{"compound": "Ba2CdSe2F2", "space_group": "P-4m2", "system": "neutral Se vacancy, 28-atom cell, from the pure elements", "method": "vdW-DF", "remark": "doubtful: it includes the strain energy of another functional's geometry", "formation energy [eV]": 2.78}
{"compound": "CoCl3", "space_group": "C2/m", "system": "2D sheet, 3 layers", "method": "DFT-HSE06", "remark": "doubtful", "hole effective mass (harmonic mean over directions) [m_e]": 2.847}
{"compound": "ScIrBi", "space_group": "F-43m", "system": "(1 1 0) face, 6.8 Å film", "method": "DFT-PBEsol", "average DOS within approximately ±0.2 eV of the Fermi level [states/eV per atom]": 0.960}
{"compound": "Hg2As3Br", "space_group": "C2/c", "system": "(1 1 0) face, 12.1 Å film", "method": "TASK", "ionization energy [eV]": 5.74}
{"compound": "TaNb8", "space_group": "I4/mmm", "system": "neutral Nb vacancy (next to 8 Nb), 27-atom cell", "method": "r²SCAN+SOC", "average DOS within approximately ±0.4 eV of the Fermi level [states/eV per atom]": 1.290}
{"compound": "Pd5In2Ge", "space_group": "Pbam", "system": "silicon-for-indium substitution (SiIn), 1 in 8", "method": "PET-MAD-S 1.6 (machine-learned potential)", "ΔE_sub [eV]": 0.06}
{"compound": "In5Al", "space_group": "Fmmm", "system": "Ga substituting for Al, 1 in 4", "method": "DFT-r2SCAN", "average distance from the dopant site to its 10 nearest neighbors [Å]": 3.049, "relative change in mean atomic volume [%]": 0.191}
{"compound": "La2CoRh3Pt6", "space_group": "C2/m", "method": "DFT-PBEsol", "remark": "not the ground state", "E_f [eV atom⁻¹]": -0.55}
{"compound": "Ta2VFe", "space_group": "Fm-3m", "system": "(1 1 0) face, 10.8 Å film", "method": "MACE-MPA-0 (machine-learned potential)", "γ_surf [J m⁻²]": 2.33}
{"compound": "ilmenite-type ZnSiO3", "system": "(11-20) face, 9.5 Å film", "method": "optB88-vdW", "ionization energy [eV]": 7.17}
{"compound": "ScAl2N3", "space_group": "P3m1", "system": "neutral vacant nitrogen site (VN) (site 6 of 6), 48-atom cell", "method": "DFT-r2SCAN", "mean outward relaxation of the nearest neighbours around the defect [Å]": 0.014, "largest displacement of a host atom [Å]": 0.054}
{"compound": "Y2Sc2GaN5", "space_group": "R3m", "system": "neutral N interstitial, 30-atom cell", "method": "DFT-r2SCAN", "largest displacement of a host atom [Å]": 0.659}
{"compound": "Zr8Au", "space_group": "I4/mmm", "system": "(100) surface, 19.1 Å film", "method": "DFT-r2SCAN", "workfunction [eV]": 3.40}
{"compound": "W2MoSe2Te4", "space_group": "P-6m2", "system": "neutral selenium-on-tellurium antisite defect (SeTe) (site 1 of 2), 36-atom cell", "method": "LAK", "calculated gap between the highest occupied and lowest unoccupied levels [eV]": 0.191}
{"compound": "monazite-type CaSO4", "space_group": "P21/c", "system": "Te substituting for S, 1 in 4", "method": "DFT-PBEsol", "ΔE_sub [eV]": 3.92}
{"compound": "RhAg2F8", "space_group": "C2/m", "system": "(1 0 0) face, 9.6 Å film", "method": "r²SCAN-L", "total magnetic moment per atom [μ_B/atom]": 0.20}
{"compound": "Ag3Cu2", "space_group": "P4/mmm", "method": "PET-OMat-S (machine-learned potential)", "remark": "without LO-TO splitting", "highest-frequency Γ mode without LO–TO splitting [cm^-1]": 211}
{"compound": "Cs2In2As2O", "space_group": "C2/m", "method": "MACE-MPA-0 (machine-learned potential)", "GH [GPa]": 14.76, "Young's modulus E in the Hill approximation [GPa]": 36.79, "Poisson's ratio νH in the Hill approximation": 0.246, "speed of sound (longitudinal, polycrystalline) [km s⁻¹]": 2.925, "polycrystalline transverse sound velocity [km s⁻¹]": 1.698, "Debye temperature (elastic) [K]": 179.3}
{"compound": "CaMg2Co9", "space_group": "C2/m", "system": "silver-for-magnesium substitution (AgMg), 1 in 6", "method": "DFT-PBEsol", "ΔE_sub [eV]": 0.77}
{"compound": "NaHf2N3", "space_group": "P-3m1", "system": "oxygen-for-nitrogen substitution (ON) (3-fold site), 8.33% O", "method": "DFT-r2SCAN", "a-axis length [Å]": 3.230, "unit cell dimension c [Å]": 8.292, "average distance from the dopant site to its 3 nearest neighbors [Å]": 2.182, "relative change in mean atomic volume [%]": -0.789}
{"compound": "Cs2H2SSe", "space_group": "P-1", "method": "MS-B86bl", "E_f [eV atom⁻¹]": -0.77}
{"compound": "B1 Rb1 S3", "space_group": "P21/c, monoclinic", "system": "K incorporated on the Rb sublattice, 1 out of 8", "method": "DFT-HSE06", "a-axis length [Å]": 7.193, "unit-cell parameter b [Å]": 11.98, "unit cell dimension c [Å]": 5.847, "average distance from the dopant site to its 11 nearest neighbors [Å]": 3.602, "relative change in mean atomic volume [%]": -0.703}
{"compound": "CoOsF6", "space_group": "R-3", "system": "(11-20) face, 10.4 Å film", "method": "r²SCAN+rVV10", "ionization energy [eV]": 6.61}
{"compound": "Ti5NbCo4", "space_group": "P4/mmm", "system": "(110) surface, 6.3 Å film", "method": "DFT-PBEsol", "total magnetic moment per atom [μ_B/atom]": 0.00}
{"compound": "Co2B2O5", "space_group": "P-1", "method": "DFT-HSE06", "a-axis length [Å]": 3.186, "unit-cell parameter b [Å]": 6.163, "unit cell dimension c [Å]": 9.251}
{"compound": "BaCu2Te2", "space_group": "Pnma", "system": "(010) surface, 6.6 Å film", "method": "HSEsol", "ionization energy [eV]": 4.35}
{"compound": "Ge2Si2C", "space_group": "Cm", "system": "(0 1 0) face, 3.6 Å film", "method": "DFT-HSE06", "ionization energy [eV]": 5.19}
{"compound": "Sn2SiSe3S", "space_group": "Cm", "method": "DFT-HSE06", "E_f [eV atom⁻¹]": -0.44}
{"compound": "Nb3Ni5Sb5", "space_group": "C2", "system": "manganese-for-niobium substitution (MnNb) (site 1 of 2), 1 in 6", "method": "GAM", "remark": "doubtful", "ΔE_sub [eV]": 0.67}
{"compound": "Y2Co12P7", "space_group": "P-6", "system": "lanthanum-for-yttrium substitution (LaY) (15-fold site), 1 in 4", "method": "PET-OMat-S (machine-learned potential)", "ΔE_sub [eV]": 0.93}
{"compound": "YNbO4", "space_group": "P2/c", "method": "DFT-HSE06", "mean atomic volume [A^3/atom]": 12.1, "measured": "YNbO4 (C2/c): volume = 12.22 Å³/atom (diffraction)"}
{"compound": "Nb5Si3", "space_group": "Fmmm", "system": "antimony-for-silicon substitution (SbSi) (site 3 of 3), 1 in 12", "method": "DFT-r2SCAN", "average DOS within approximately ±0.4 eV of the Fermi level [states/eV per atom]": 0.435}